{"formula": "anatase TiO2", "sg": "I41/amd", "case": "+2.25% shear strain between [001] and [100]", "xc": "DFT-HSE06", "calculated band gap [eV]": 3.70, "experiment": "unstrained TiO2 (anatase, I41/amd): band gap = 3.2 eV"}